Calculated properties

Q: What does rev-vdW-DF2 give for ScGe$_{2}$SbTe$_{5}$ [#156]?
A: The unit-cell parameter a is 4.215 angstrom, the unit-cell edge length c is 17.06 angstrom, the density is 6.010 g/cm3, the average nearest-neighbor distance ⟨d$_{NN}$⟩ is 2.932 angstrom, the smallest first-neighbour distance of germanium is 2.907 angstrom and the maximum first-shell bond length around germanium is 3.098 angstrom.

Q: What does r2SCANh give for Y$_{2}$HfGeO$_{7}$ [#8] (at 7.5 gigapascals)?
A: The computed smallest valence-to-conduction band gap at the same k-point is 3.991 eV.

Task: estimate the DFT (PBEsol) result for TiSiC$_{2}$ [#156] (-0.5% uniaxial strain parallel to [0001]).
Answer: volume 11.5 Å3/atom

Q: What does DFT (PBE) give for ordered Al$_{0.25}$Ga$_{0.75}$Sb [#215] (+1.2% uniaxial strain parallel to [111])?
A: The unit-cell parameter a is 6.236 angstrom, the density is 4.952 g/cm3, the average nearest-neighbor distance ⟨d$_{NN}$⟩ is 2.697 angstrom, the smallest first-neighbour distance of antimony is 2.696 angstrom, the maximum first-shell bond length around antimony is 2.713 angstrom and the mean transverse normal strain is -0.176 %.

Task: estimate the r2SCAN meta-GGA result for Cu$_{2}$Al$_{2}$HfSnO$_{8}$ [#44].
Answer: volume 11.0 Å3/atom

Task: estimate the DFT (PBE) result for TaMoS$_{2}$Se$_{2}$ [#187].
Answer: density of states within about 0.2 eV of the Fermi energy 0.449 states/eV per atom

Task: estimate the DFT (PBEsol) result for ordered Ge$_{0.25}$Si$_{0.75}$O$_{2}$ [#47].
Answer: unit-cell parameter a 2.734 angstrom, lattice constant b 6.004 angstrom, unit-cell edge length c 6.033 angstrom, density 4.778 g/cm3 and average nearest-neighbor distance ⟨d$_{NN}$⟩ 1.787 angstrom

Task: estimate the r2SCAN meta-GGA result for sodium bismuth titanate (NaBiTi$_{2}$O$_{6}$) [#146] (+1.6% uniaxial strain parallel to [0001]) (remark: without LO-TO splitting).
Answer: ω$_{max}$(Γ) 813 1/cm

Q: What does PET-OMAD-S (machine-learned potential) give for β-CoGa (-2.4% uniaxial strain parallel to [110])?
A: The minimum optical phonon frequency ω$_{min}$ at the Γ point (imaginary modes negative) is 228.8 1/cm.

Task: estimate the WC result for β-germanium nitride [#176] (-3.6% equibiaxial strain in (0001), other strain components zero).
Answer: strain energy 44.97 meV per atom and average in-plane stress (tensile positive) -17.07 GPa

Q: What does PBE+D3(BJ) give for Re2SSeTe2 [P3m1]?
A: The enthalpy of formation is -0.01 eV/atom.

Task: estimate the DFT (PBE) result for mixed-valence perovskite CsAuI$_{3}$ (biaxially strained by -2.4% in the (100) plane).
Answer: volume 43.6 Å3/atom
In experiments on unstrained CsAuI3 (I4/mmm), the volume is 41.49 Å³/atom (297 K, diffraction).

Q: What does PBE+D3 give for InAlO3 [P63/mmc] (at 1.5 GPa)?
A: The volume is 11.2 Å3/atom.

Q: What does HSE06@PBE give for GeHf$_{2}$N$_{4}$ [#11]?
A: The computed smallest valence-to-conduction band gap at the same k-point is 2.722 eV.

Task: estimate the DFT (PBEsol) result for a 2D slab of ordered Sn$_{0.5}$Ge$_{0.5}$Se (uniaxially strained in-plane by +1.6%, normal to a shortest lattice vector) (remark: without LO-TO splitting).
Answer: ω$_{max}$(Γ) 224 1/cm

Q: What does DFT (PBE) give for ordered GeS$_{0.5}$Se$_{0.5}$ [#59]?
A: The enthalpy of formation is -0.21 eV/atom.

Task: estimate the MACE-MPA-0 (machine-learned potential) result for KYSn$_{2}$O$_{6}$ [#225].
Answer: Voigt–Reuss–Hill shear modulus 87.62 GPa, E$_{VRH}$ 219.9 GPa, energy relative to the Amm2 phase 168.6 meV per atom, Poisson's ratio (Voigt–Reuss–Hill average) 0.255, longitudinal wave velocity of the polycrystalline aggregate 6.844 km/s and shear sound speed (polycrystalline) 3.925 km/s

Q: What does AM05 give for MnPtAgGe [#216]?
A: The enthalpy of formation is -0.05 eV/atom.

Task: estimate the SevenNet-l3i5+D3(BJ) (machine-learned potential) result for anatase titanium dioxide (at 9 gigapascals).
Answer: volume 11.0 Å3/atom
When TiO2 (I41/amd) at ambient pressure is measured, the volume is 11.36 Å³/atom (diffraction).

Q: What does DFT (PBEsol) give for hexagonal cadmium sulfide (remark: doubtful: it includes the strain energy of another functional's geometry)?
A: The relative energy vs. the sphalerite-type polymorph is 0.17 meV per atom.

Q: What does DFT (PBE) give for cuprostibite (dicopper antimonide) (+1.5% equibiaxial strain in (001), other strain components zero)?
A: The average nearest-neighbor distance ⟨d$_{NN}$⟩ is 2.635 angstrom, the smallest first-neighbour distance of antimony is 2.694 angstrom and the maximum first-shell bond length around antimony is 2.903 angstrom.

Q: What does PW91 give for MgPb2Se2Te [Imm2] (+1.5% biaxial strain in the (010) plane)?
A: The volume is 30.2 Å3/atom.

Task: estimate the PBE+D3(BJ) result for WMoS$_{2}$Se$_{2}$ [#187].
Answer: elastic stiffness coefficient c$_{13}$ 11.90 GPa, elastic stiffness coefficient c$_{33}$ 66.25 GPa, elastic stiffness coefficient c$_{44}$ 21.95 GPa and Poisson's ratio (Voigt–Reuss–Hill average) 0.200

Task: estimate the PET-OMat-S (machine-learned potential) result for CoPd [#156].
Answer: volume 13.3 Å3/atom

Task: estimate the PET-OMat-S (machine-learned potential) result for TiHf$_{2}$NbSi$_{4}$ [#47].
Answer: minimum optical phonon frequency ω$_{min}$ at the Γ point (imaginary modes negative) -30.82 1/cm

Q: What does DFT-LDA give for MnNiSe$_{2}$ [#160] (using the MnNiTe$_{2}$ cell parameters)?
A: The density of states within about 0.2 eV of the Fermi energy is 0.598 states/eV per atom, the ⟨v$_{F}$⟩ is 2.807 10⁵ m/s, the electron spin polarization in an energy window around E$_{F}$ is 44.80 % and the largest local spin magnetic moment μ$_{spin}$ is 3.013 Bohr magnetons.

Q: What does SCAN give for ScCu$_{2}$GaO$_{4}$ [#164]?
A: The electron band mass is 0.50 m_e.

Q: What does PET-OMat-S (machine-learned potential) give for Ti2TaVSi4 [Pmm2]?
A: The bulk modulus B is 130 GPa.

Task: estimate the PET-OMat-S (machine-learned potential) result for ordered AlAs$_{0.5}$Sb$_{0.5}$ [#156].
Answer: bulk modulus B 57 GPa

Task: estimate the DFT (PBEsol) result for Ga2AlPAs2 [I-4m2].
Answer: unit-cell parameter a 3.953 angstrom, unit-cell edge length c 16.80 angstrom, density 4.395 g/cm3 and average nearest-neighbor distance ⟨d$_{NN}$⟩ 2.412 angstrom

Task: estimate the DFT-LDA result for a sheet of In3GaTe2Se2 (+2% uniaxial strain in its plane, at right angles to a shortest lattice vector) (remark: doubtful).
Answer: E$_{vac}$ − E$_{VBM}$ 5.74 eV

Task: estimate the DFT (PBE) result for MoP [P63/mmc].
Answer: density of states within about 0.2 eV of the Fermi energy 0.425 states/eV per atom and ⟨v$_{F}$⟩ 6.018 10⁵ m/s